Calculated properties

Formula; Symmetry; System; experimental value; Functional; Remark; Calculated bandgap [eV]
tetragonal SnHg2GeP4; I-4; -; -; evGW@r2SCAN; -; 0.50
tetragonal ordered Mg0.2Cd0.8Se; I-4; -; -; HLE17; -; 1.88
trigonal Zn2HgMgSe4; P3m1; on the lattice of MgHgZn2S4; -; ωB97X; -; 6.21
cesium silver bismuth chloride double perovskite; Fm-3m; -2.4% biaxial strain in the (001) plane; unstrained Cs2AgBiCl6 (cubic double perovskite, Fm-3m): band gap = 2.77 eV (powder, optical absorption); DFT-r2SCAN; -; 2.02
cubic sodium hexafluorotantalate; Fm-3m; -; -; DFT-r2SCAN; -; 7.01
BeHg2ZnTe4; R3m; +2.4% biaxial strain in the (10-10) plane; -; GW (G0W0@r2SCAN); -; 0.49
cubic CdNaP; F-43m; on the lattice of NaCdAs; -; LC-ωPBE; -; 4.99
tetragonal AlAuTa; P4/nmm; -; -; sX-LDA; -; 0.00
tetragonal Ag2BaSiSe4; I-42m; +1.5% biaxial strain in the (001) plane, other dimensions held; unstrained Ag2BaSiSe4 (tetragonal, I-42m): band gap = 1.83 eV; HISS; -; 1.61
Ba2ZrTiS6; Fm-3m; -; -; DFT-HSE06; -; 0.74
Al2PSb; R3m; at 4 GPa; -; DFT (LDA); -; 0.15
cubic IrZrSb; F-43m; on the lattice of ZrIrBi; unstrained IrZrSb (F-43m): optical gap = 1.9 eV (diffuse reflectance); DFT-PBEsol; -; 1.34
Ba4Zn; I4/m; -; -; r2SCAN+SOC; -; 0.00
wurtzite aluminum antimonide; -; -1.5% biaxial strain in the (0001) plane; unstrained AlSb (cubic, F-43m): band gap = 1.62 eV (298 K); DD-PBE0; -; 1.41
AlBAsSb; Pmm2; +1.5% uniaxial strain along [001]; -; DFT-r2SCAN; -; 0.00
monoclinic ordered Sn0.25Si0.375Ge0.375; Pm; -; -; DFT-HSE06; -; 0.50
tetragonal platinum(II) sulfide; P42/m; +1.5% biaxial strain in the (001) plane, other dimensions held; unstrained PtS (tetragonal, B17, P42/mmc): optical gap = 0.8 eV (polycrystal); DFT-HSE06; -; 1.24
tetragonal Ga5CoLa; P4/mmm; -; -; HSE03; -; 0.00
cinnabar-type cadmium telluride; P3121; +0.5% uniaxial strain along [1-100]; unstrained CdTe (F-43m): band gap = 1.5 eV (bulk); DD-RSH-CAM; -; 0.98
orthorhombic GaIn3P3As; Amm2; +2% biaxial strain in the (001) plane; -; DFT-PBEsol; -; 0.25
GaNbO4; I-4; -; -; HSE12; -; 7.02
monoclinic ZnHgCdSe3; Cm; -; -; DFT-r2SCAN; -; 0.49
monoclinic Hg3MgSSe2Te; Cm; +1.2% biaxial strain in the (100) plane; -; PBEsol+D3(BJ); doubtful: the gap is so narrow that the bands may be crossed or inverted; 0.06
monoclinic Zr3CaSr2N6; C2/m; -; -; DFT-HSE06; -; 1.26
tetragonal EuLaPo2; P4/mmm; -; -; DFT-PBEsol; -; 0.00
Ruddlesden-Popper Ba2ZrO4; I4/mmm; +4.5% shear strain between [110] and [001]; -; TASK; -; 4.25
tetragonal BeBa3N2O; P4/mmm; -; -; r2SCANh; -; 1.36
orthorhombic BiAuRb2; Cmcm; -; -; DFT-HSE06; -; 1.28
orthorhombic AlGa3P2As2; Pmm2; at 1.5 GPa; -; DFT-r2SCAN; -; 1.52
ilmenite-type calcium stannate; -; +2% biaxial strain in the (0001) plane; unstrained CaSnO3 (R-3): band gap = 4.4 eV (powder, optical absorption); DFT-PBEsol; -; 2.77
Cd2AgZn; P4mm; -; -; DFT-PBEsol; -; 0.00
CdZn3S4; P-4m2; -; Cd0.25Zn0.75S (alloy, P63mc): band gap = 3.2 eV (film, optical absorption); DFT-HSE06; -; 2.90